Calculations on Ba2Bi3 [I-43d] with r²SCAN yield a volume of 43.1 Å³/atom. Experiment gives Ba2Bi3 (Immm) a volume of 38.43 Å³/atom (293 K, diffraction).
Calculations on CuBe2GaSe4 [I-4, no. 82] with r2SCAN+rVV10 yield a volume of 19.1 Å³/atom.
Calculations on Ti8O5N3F8 [Pmmm] with r²SCAN yield a volume of 10.7 Å³/atom.
With r²SCAN, we obtain for Tl2AgICl2 [Cmmm, no. 65] a volume of 30.2 Å³/atom.
With r2SCAN+U, we obtain for Ba2SmMoO6 [C2/m, no. 12] a volume of 15.4 Å³/atom. In the lab, Ba2SmMoO6 (I4/mmm) shows a volume of 15.25 Å³/atom (diffraction).
With r²SCAN, we obtain for InN [F-43m] a volume of 15.6 Å³/atom. When InN (P63mc) is measured, the volume is 15.39 Å³/atom (diffraction).
With r²SCAN, we obtain for YMnAsO6 [P312, no. 149] a volume of 11.2 Å³/atom.
Calculations on VRhB3 [Cmcm, no. 63] with r²SCAN yield a volume of 8.6 Å³/atom.
With r2SCAN+rVV10, we obtain for TlGeTe2 [Pbam] a volume of 34.5 Å³/atom.
Calculations on BaSr3Be4Si4 [P-3m1] with r²SCAN yield a volume of 22.3 Å³/atom.
Calculations on Sr4Ca2Cd3Sb6 [Pm, no. 6] with r2SCAN+rVV10 yield a volume of 31.4 Å³/atom.
With r2SCAN+U, we obtain for nickel metavanadate [P21/c, no. 14] a volume of 10.2 Å³/atom. Measurements on NiV2O6 (P-1) find a volume of 10.88 Å³/atom (diffraction).
Calculations on Sc2Mg6N [P-3m1, no. 164] with r²SCAN yield a volume of 20.4 Å³/atom.
Calculations on Zn6Mn5Ge3N14 [P1] with r²SCAN yield a volume of 11.3 Å³/atom.
Calculations on YBiGaAlO6 [P21, no. 4] with r²SCAN yield a volume of 10.9 Å³/atom.
Calculations on Ca2HgGe [Fm-3m, no. 225] with r²SCAN yield a volume of 25.2 Å³/atom.
With GGA-PBEsol, we obtain for MgNbCoB6 [Pmma, no. 51] a volume of 8.7 Å³/atom.
With r²SCAN, we obtain for ScZrN2 [P4/mmm, no. 123] a volume of 11.7 Å³/atom.
With r²SCAN, we obtain for Tb8P2Se7 [P-31m, no. 162] a volume of 25.0 Å³/atom.
With r2SCAN+rVV10, we obtain for SiNF7 [R3m, no. 160] a volume of 15.9 Å³/atom.
Calculations on Cu2CdSnSe2S2 [C2, no. 5] with r²SCAN yield a volume of 22.8 Å³/atom.
Calculations on AlGe2S4 [Fd-3m, no. 227] with r2SCAN+rVV10 yield a volume of 20.1 Å³/atom.
Calculations on TiV2O7 [P21/c] with r2SCAN+U yield a volume of 15.3 Å³/atom.
Calculations on MoTe3O9 [P21, no. 4] with r2SCAN+rVV10 yield a volume of 14.4 Å³/atom.